Within MACE-MPA-0 (machine-learned potential), a (110)-oriented ordered Zr0.5Ti0.5Cu surface (No. 123) (8.9 Å film) is found to have a surface energy σ of 1.5 J m-2.
In experiments on BaZrO3 (Pm-3m), the optical gap is 4.76 eV (assuming an indirect gap, at an unstated temperature, from a Tauc plot of transmission, on a single crystal). Within PBE0@PBE, a (100)-oriented surface of BaZrO3 (BZO) (No. 140) (9.0 Å film) is found to have a theoretical band-gap energy of 6.0 eV.
The S(Te) defect (next to 3 Ta) in TaWSe2Te2 (No. 156) (1 in 8) was studied in DFT (LDA) (remark: doubtful), where its near-Fermi-level density of states (DOS, window half-width ≈ 0.4 eV) equals 0.362 states/eV per atom.
Within WC, a two-dimensional (2D) nanosheet of BiSbTa2Se8 is found to have a vacuum work function of 5.5 eV.
The neutral S(Se) defect in a sheet of ordered GaSe0.5S0.5 (48-atom cell) was studied in DFT (LDA), where its conduction band minimum below the vacuum level equals 4.1 eV.
Within PW91, a (010)-oriented TaNbAsP surface (No. 44) (3.4 Å film) is found to have a VBM depth below vacuum of 4.9 eV.
RuNiSi4 (No. 123) was studied in PET-OMat-S (machine-learned potential), where its incompressibility equals 152 GPa.
A thin film exposing the (110) face of IrV (about 8 Å thick) was studied in DFT (r2SCAN), where its near-Fermi-level density of states (DOS, window half-width ≈ 0.2 eV) equals 1.247 states/eV per atom.